Simulation summary

1. AgMgLi₂ (P4/mmm), superlattice with 1/1 periodicity: SevenNet-0 (machine-learned potential) Hill shear modulus 9.45 GPa, aggregate Young's modulus Y (VRH) 25.80 GPa, Poisson's ratio (Voigt–Reuss–Hill average) 0.365
2. AlInB2N4 (P3m1), 1 + 1 superlattice: MACE-MPA-0 (machine-learned potential) heat of formation -0.40 eV atom⁻¹
3. GaInSSe, atomically thin sheet: r2SCAN meta-GGA (remark: doubtful: it includes the strain energy of another functional's geometry) heat of formation -0.69 eV atom⁻¹
4. NiPdCoFe (Pmmm): DFT (PBEsol) magnetic moment 1.38 Bohr magnetons per atom; vs expt.: NiPdCoFe (alloy, Fm-3m): saturation moment per atom 1.453 μB (50 K, isothermal magnetization)
5. orthorhombic NiGe (Pnma): r2SCAN meta-GGA N(E) within ~0.4 eV of EF 0.310 states/eV per atom
6. Zr2MoWN4 (P-6m2), 3 + 3 superlattice: PET-MAD-S 1.6 (machine-learned potential) heat of formation -0.95 eV atom⁻¹
7. TiHfY₂C₈ (Pmmm), superlattice with 1/1 periodicity: DFT (PBEsol) heat of formation 0.11 eV atom⁻¹
8. ScBN₂ (P3m1): SCAN mh* (harmonic average over directions) 1.026 m_0
9. HgPbTe₂, atomically thin sheet: rev-vdW-DF2 calculated minimum vertical band gap 0.453 eV
10. Zn₂AsBr, atomically thin sheet: PBE+D3(BJ) ionization energy 4.18 eV
11. SbNbC₂, atomically thin sheet: SCAN (remark: doubtful: it includes the strain energy of another functional's geometry) heat of formation 0.59 eV atom⁻¹
12. Be8Cu2MgCd (P-4m2), 2 + 2 superlattice: DFT (PBE) calculated density 4.486 g/cm³, mean nearest-neighbour distance 2.318 angstrom, lattice parameter a 4.432 angstrom, c-axis length 12.66 angstrom, mean bond length at the Cd site for 16-fold coordination 2.649 angstrom, mean bond length at the Mg site for 16-fold coordination 2.627 angstrom
13. MoSSe, sheet, two layers, parallel, S over a hollow: DFT-LDA calculated energy band gap 0.80 eV
14. NbTaSrLi₂O₇ (I4mm), superlattice with 1/1 periodicity: MACE-MPA-0+D3(BJ) (machine-learned potential) bulk modulus K 118 GPa
15. tin disulfide, atomically thin sheet: HSE06 hybrid DFT electron affinity (EA) 4.93 eV
16. Tl₂TeCl₆ (Fm3̄m): r2SCAN meta-GGA calculated energy band gap 2.70 eV
17. In₂Ga₂P₂BiSb (P3m1), superlattice with 2/2 periodicity: DFT (PBEsol) volume per atom 27.5 Å^3/atom
18. In₂PSb (P4̄m2): SCAN calculated energy band gap 0.00 eV
19. MoWP₂SbAs (Pm), superlattice with 2/2 periodicity: r2SCAN meta-GGA calculated density 8.723 g/cm³, mean nearest-neighbour distance 2.422 angstrom, lattice parameter a 5.368 angstrom, length of lattice vector b 3.241 angstrom, c-axis length 11.78 angstrom, interaxial angle β in the conventional cell 90.26 °
20. calcium chloride, atomically thin sheet, bilayer, one layer rotated by 180°, Cl directly above Cl: PBEsol+D3(BJ) electron affinity (EA) 2.58 eV
21. ZrHf2PdSi4 (Pm): DFT (PBEsol) N(E) within ~0.4 eV of EF 0.493 states/eV per atom
22. HfZrW2C2 (P3m1), 2 + 2 superlattice: DFT (PBEsol) volume per atom 13.9 Å^3/atom
23. NbTiC (P3m1): PET-OMat-S (machine-learned potential) Hill shear modulus 58.45 GPa, aggregate Young's modulus Y (VRH) 157.0 GPa, single-crystal elastic constant C11 337.3 GPa, single-crystal elastic constant C12 86.55 GPa, single-crystal elastic constant C13 84.82 GPa, single-crystal elastic constant C33 314.7 GPa
24. CuPt-ordered Ga2PAs (R3m): HSE06 hybrid DFT calculated energy band gap 1.90 eV; vs expt.: Ga2PAs (alloy, F-43m): band gap 2.0 eV (300 K)
25. PdNiPt₂Si₂ (P4̄m2), superlattice with 1/1 periodicity: MACE-MPA-0 (machine-learned potential) Hill shear modulus 50.42 GPa, aggregate Young's modulus Y (VRH) 137.7 GPa, Poisson's ratio (Voigt–Reuss–Hill average) 0.365, vL (polycrystal) 4.579 km/s, aggregate shear-wave velocity VS 2.108 km/s, Debye temperature from elastic constants 287.3 K
26. Au₂ThEr (Pmma), superlattice with 1/1 periodicity: PET-OMat-S (machine-learned potential) volume per atom 25.1 Å^3/atom
27. TiYC₄ (Pmmm): MS2 (remark: doubtful: it includes the strain energy of another functional's geometry) heat of formation 0.15 eV atom⁻¹
28. W₄AlTi (Cmmm), superlattice with 1/1 periodicity: PET-OMat-S (machine-learned potential) bulk modulus K 216 GPa
29. gallium(II) sulfide, atomically thin sheet, 180°-twisted bilayer with S in the hollow position: r2SCAN+D3(BJ) electron affinity (EA) 3.83 eV
30. cubic barium stannate: HSE03 calculated energy band gap 2.26 eV; vs expt.: band gap 2.95 eV (cubic perovskite, single crystal, optical transmission)
31. Co2Pt3Ni3 (Pmmm): revPBE magnetic moment 0.90 Bohr magnetons per atom
32. GaIn₃Te₂SeS (P3m1), superlattice with 1/1 periodicity: MACE-MPA-0+D3(BJ) (machine-learned potential) Hill shear modulus 11.45 GPa, aggregate Young's modulus Y (VRH) 29.78 GPa, single-crystal elastic constant C11 51.68 GPa, single-crystal elastic constant C12 17.66 GPa, single-crystal elastic constant C13 11.92 GPa, single-crystal elastic constant C33 40.10 GPa